Computed values

We ran PET-MAD-S 1.6 (machine-learned potential) on Cd3SSeTe [Imm2] and found that its formation enthalpy is -0.70 eV atom⁻¹.
When a sheet of PbSiAs2 [R3m] (1 layer) is calculated with SevenNet-0+D3(BJ) (machine-learned potential), the formation enthalpy is 0.14 eV atom⁻¹.
We ran DFT-PBEsol on Cu<sub>2</sub>InGaO<sub>4</sub> [#58] (remark: doubtful: it includes the strain energy of another functional's geometry) and found that its formation enthalpy is -1.23 eV atom⁻¹.
We ran DFT-r2SCAN on WAsI [#6] (remark: doubtful: it includes the strain energy of another functional's geometry) and found that its formation enthalpy is 0.20 eV atom⁻¹.
In the lab, As2Se3 (P21/c) shows a formation enthalpy of -85.9 kJ/mol (at 298 K, by fluorine combustion calorimetry). We ran PBE+D4 on As2Se3 [C2/m] and found that its formation enthalpy is -0.13 eV atom⁻¹.
We ran DFT-r2SCAN on Sn<sub>3</sub>N<sub>4</sub> [#159] (remark: doubtful: it includes the strain energy of another functional's geometry) and found that its formation enthalpy is 0.21 eV atom⁻¹.
In experiments on SnS2 (P-3m1), the formation enthalpy is -167 kJ/mol (298 K). When 4H-SnS<sub>2</sub> is calculated with PBE+D3(BJ), the formation enthalpy is -0.54 eV atom⁻¹.
When RhCuAl<sub>2</sub> [#123] is calculated with DFT-PBEsol, the formation enthalpy is -0.64 eV atom⁻¹.
When Th<sub>4</sub>O<sub>4</sub>SeS<sub>3</sub> [#107] is calculated with DFT (LDA) (remark: doubtful: it includes the strain energy of another functional's geometry), the formation enthalpy is -3.30 eV atom⁻¹.
When PdNiSi<sub>2</sub> [#26] is calculated with SevenNet-l3i5 (machine-learned potential), the formation enthalpy is -0.53 eV atom⁻¹.
When MgCd<sub>2</sub>ZnO<sub>4</sub> [#156] is calculated with DFT-PBEsol, the formation enthalpy is -1.51 eV atom⁻¹.
We ran DFT-PBE on FeTeSe [#31] (remark: doubtful: it includes the strain energy of another functional's geometry) and found that its formation enthalpy is -0.24 eV atom⁻¹.